Simulation summary

According to HSE, a (110) film of BSb (about 8 Å thick, with P for the outermost Sb) has an electron affinity χ of 4.47 eV.
According to GGA-PBEsol, the (11-20) In2AlNSb2 surface [P3m1, trigonal] (t_film = 4.1 Å) has an electron affinity χ of 3.68 eV.
According to HSE, the (10-10) wurtzite InP surface [P63mc, hexagonal] (t_film = 3.6 Å) has an electron affinity χ of 3.15 eV. In experiments on InP (F-43m), the electron affinity is 4.4 eV (300 K).
According to GGA-PBEsol, a (110) film of aluminum phosphide AlP (~10 Å thick, outermost P replaced by N) has an electron affinity χ of 4.52 eV.
At the PBE+D3(BJ) level, a sheet of In4Se3S [Pm, monoclinic] (2-layer stack) (remark: doubtful) shows an electron affinity χ of 4.56 eV.
At the GGA-PBE level, the (1 1 0) 3C-GaP surface (t_film = 5.8 Å) shows an electron affinity χ of 4.90 eV. Measurements on it find an electron affinity of 3.74 eV ((110) face, photoemission ionisation energy less the band gap).
According to HSE06@PBE, the (10-10) surface of alpha-quartz SiO2 [P3121] (11.6 Å film) has an electron affinity χ of 4.50 eV. Measurements on SiO2 (amorphous) find an electron affinity of 0.9 eV (298 K).
At the LDA level, the (010) surface of In2GaSb3 [Imm2] (20.3 Å film) shows an electron affinity χ of 4.49 eV.
According to GGA-PBEsol, the (11-20) alpha-LiGaO2 surface [R-3m, rhombohedral] (t_film = 5.8 Å) has an electron affinity χ of 3.49 eV.
At the r²SCAN+rVV10 level, the (0 1 0) InAl3AsBi3 surface [Cm, monoclinic] (t_film = 8.9 Å) shows an electron affinity χ of 3.92 eV.
At the RPBE level, the (0 1 0) surface of aluminum indium arsenide AlIn5As6 [Cm, monoclinic] (t_film = 19.1 Å) shows an electron affinity χ of 4.09 eV.
According to GGA-PBE, the (11-20) surface of SnGe2 [P3m1] (6.4 Å film, hydrogen-capped) has an electron affinity χ of 3.78 eV.
According to GGA-PBE, the (11-20) CdHgSeTe surface [R3m, rhombohedral] (t_film = 6.8 Å) has an electron affinity χ of 4.22 eV.
At the GGA-PBE level, the (10-10) surface of 2H-SiC [P63mc] (5.4 Å film, hydrogen-capped) shows an electron affinity χ of 1.62 eV.
According to LDA, the (0 1 0) monoclinic ZrO2 surface (t_film = 10.5 Å) has an electron affinity χ of 1.89 eV. Experimentally, ZrO2 (phase not stated) has an electron affinity of 2.07 eV.
According to PW91, the (11-20) surface of scandium aluminum nitride Sc3AlN4 [R-3m, rhombohedral] (t_film = 4.7 Å) has an electron affinity χ of 3.14 eV.